| crystal | symmetry | case | method | V/N [Å³/atom] | lab value |
|---|---|---|---|---|---|
| Sc3RuIr2P3 | Amm2, no. 38 | (010) plane strained biaxially by +1% | LDA | 14.7 | - |
| Pt3Al | Pm-3m, no. 221 | (001) plane strained biaxially by -0.8% | PBEsol | 14.5 | - |
| Sr2TiN2Br2 | I4/mmm, no. 139 | -1.6% [001] uniaxial strain | PBEsol | 19.3 | - |
| osbornite (TiN) | - | (001) plane strained biaxially by -1% | GFN1-xTB (tight binding) | 9.1 | unstrained TiN (Fm-3m): volume = 9.49 Å³/atom (diffraction) |
| TiO2(B) | C2/m, no. 12 | - | SevenNet-l3i5 (machine-learned potential) | 12.2 | TiO2 (P42/mnm): volume = 10.41 Å³/atom (diffraction) |
| enargite (Cu3AsS4) | - | (001) plane strained biaxially by -1.5% | vdW-DF2 | 20.6 | unstrained Cu3AsS4 (Pmn21): volume = 18.27 Å³/atom (diffraction) |
| Hf5CN4 | R-3m, no. 166 | (0001) plane strained biaxially by -2.4% | PBEsol | 11.3 | - |
| ordered Ta0.5Nb0.5N | P-6m2, no. 187 | -1% [0001] uniaxial strain | PET-OMAD-S (machine-learned potential) | 10.6 | - |
| Sn | Imma | -1.5% biaxial strain in the (001) plane | PBE | 28.3 | unstrained Sn (I41/amd): volume = 27.05 Å³/atom (diffraction) |
| ordered Ta0.5Nb0.5AsSb0.25P0.75 | Cm, no. 8 | (010) plane strained biaxially by -0.5% | SevenNet-l3i5 (machine-learned potential) | 17.9 | - |
| Ga3ScO6 | R3, no. 146 | - | GFN1-xTB (tight binding) | 10.1 | - |
| ordered Sr0.5Ca0.5HfO3 | P4/mmm, no. 123 | external pressure of 4 GPa | LDA | 13.0 | - |